DFT results

B3 Ge1 Ta2 (Cmcm), (010) facet by r2SCAN meta-GGA → adsorption energy of intact H2O (r²SCAN) -0.13 eV
Ca1 Cu3 N1 Zn3 (I4/mmm) by r2SCAN meta-GGA → net magnetic moment μ 0.00 μ_B/atom
Na1 Sb2 Sn2 (R3m) by r2SCAN+rVV10 → atomic volume 30.6 Å3/atom
3C-SiC (F-43m), (110) surface by r2SCAN+rVV10 → E_surf 3.42 J/m2; vs lab value: SiC (hexagonal, P63mc): mean surface energy = 3 J/m²
Ga1 H4 In1 P4 Zn1 (P-421m) by HSE06 with spin-orbit coupling where it matters, averaged at 300 K, over all directions → avg. mh* at the HSE06 level 0.73 mₑ
NiAs-type RhTe, spin-unpolarized by r2SCAN+rVV10 → density 9.70 g/cm³, cohesive energy of the solid 4.52 eV per atom, DOS at the Fermi level 0.57 per eV per atom
TiSb2 (C2/m) by r2SCAN+rVV10 → atomic volume 22.3 Å3/atom; vs lab value: TiSb2 (I4/mcm): volume = 21.42 Å³/atom (293 K, diffraction)
Cd7 Sb2 Te4 (P42/nmc), (001) facet by r2SCAN+rVV10 → E_surf 0.44 J/m2
Al2 B8 C2 Ta3 Ti5 (P63/mmc) by r2SCAN meta-GGA → E_f -0.92 eV per atom
Bi2 Ni1 O4 (P4/ncc), (001) facet, spin-unpolarized by r2SCAN meta-GGA → E_surf 0.53 J/m2
Sc2ZrMoN4 (Pmmn), (001) surface by r2SCAN meta-GGA → ionization potential (IP) 2.95 eV
Zr2Si (I4/mcm), interstitial O by r2SCAN meta-GGA → change in the cell's net magnetic moment due to a single oxygen interstitial 0.00 μB